Computed values

crystal  space group  system  functional  remark  calculated bandgap [eV]  measured
monoclinic Cu2GeS3  Cc, #9  +1.5% equibiaxial strain in (001)  PBEsol+D3  doubtful: the gap is so narrow that the bands may be crossed or inverted  0.03  unstrained Cu2GeS3 (Cc): band gap = 1.65 eV (powder, 295 K, quantum-efficiency edge)
LT-GePtTi  -  under an applied pressure of 3 GPa  evGW0@r²SCAN  -  1.40  -
GaAl3N3As  Cm  at 6 GPa  MVS  -  0.00  -
NY  P63/mmc, #194  -  HSE  -  1.68  NY (Fm-3m): band gap = 1.5 eV
HfZrGe2O8  Cmmm  -  HSE  -  3.22  -
Ga3PSb2  P3m1, #156  with the lattice vectors of Ga3PAs2  HSE  doubtful  0.29  -
CuIn3Sr  I4mm, #107  with the lattice vectors of LaCuIn3  HSEsol  -  0.00  -
C15 Laves phase TaV2  -  uniaxially strained by -1% along [110]  HSE  -  0.00  unstrained TaV2 (C-15, Fd-3m): band gap = 0 eV (a metal, no gap)
delafossite AgInO2  R-3m, #166  -3% axial strain along [11-20] at fixed cross-section  HSE  -  1.65  unstrained AgInO2 (3-layer polytype, R-3m): band gap = 2.05 eV (powder, diffuse reflectance)
ferroelectric orthorhombic HfO2  -  -1% equibiaxial strain in (001)  DFT-LDA  -  4.32  HfO2 (phase not stated): band gap = 6.0 eV (gate dielectric)
AgAsSe  P-3m1, #164  with the lattice vectors of CuAsSe  OFR2  -  0.00  -
CTi3  Immm, #71  -  HISS  -  0.00  -
MgS2SeZn2  I-4m2, #119  -  PBE0  -  3.77  -
GeP2  Pa-3, #205  under an applied pressure of 8 GPa  HSE  -  0.00  -
AsSe2Tl  R3m, #160  with the lattice vectors of TlAsTe2  LC-ωPBE+SOC  -  4.67  -
Ag2CaSe2  P-3m1, #164  -  SCAN  -  0.94  -
MgY2  P4/mmm, #123  -  HSE  -  0.00  -
AlB2-type B2Cr  P6/mmm, #191  strained +1.5% in shear between [1-100] and [11-20]  HSE  -  0.00  unstrained B2Cr (P6/mmm): band gap = 0 eV (a metal, no gap)
V2WTi2  R-3m  -  vdW-DF-cx  -  0.00  -
Ta4CN3  Pm  -  HSE  -  0.00  -
CGaLaO  R-3m, #166  -  r²SCAN  -  1.27  -
Ga3Al3P4Sb2  Pmm2  -  HSE  -  1.40  -
CdS  P63mc  at 1.5 GPa  HSE  -  2.27  CdS (β) at ambient pressure: band gap = 2.5 eV (single crystal)
GaIn3SSeTe2  Cm, #8  -  HSE06+D3(BJ)  -  1.14  -
ordered LaSn0.25Ge0.75  Cm, #8  -2% equibiaxial strain in (010)  TASK  -  0.00  -
Mg3SSe2  Immm, #71  -  PBEsol+SOC  -  1.88  -
Al3As2GaPSb  P1, #1  -  HSE  -  1.69  -
CdGeP2 chalcopyrite  -  -  HSE  -  1.72  band gap = 1.8 eV
CuGa3P2Te2  P-4m2, #115  with the lattice vectors of CuIn3P2Te2  r²SCAN  -  0.00  -
MnO6Sr2Te  Fm-3m, #225  -  PBEsol+DMFT  not the ground state  2.15  -
Mn4NiPt3  P4/mmm, #123  with the lattice vectors of Mn4Co3Ni  HISS  -  0.00  -
palmierite-type O8Sr3V2  -  (10-10) plane strained biaxially by +3%, remaining dimensions unchanged  r²SCAN-L  -  3.68  unstrained O8Sr3V2 (R-3m): optical gap = 3.75 eV (powder, diffuse reflectance edge)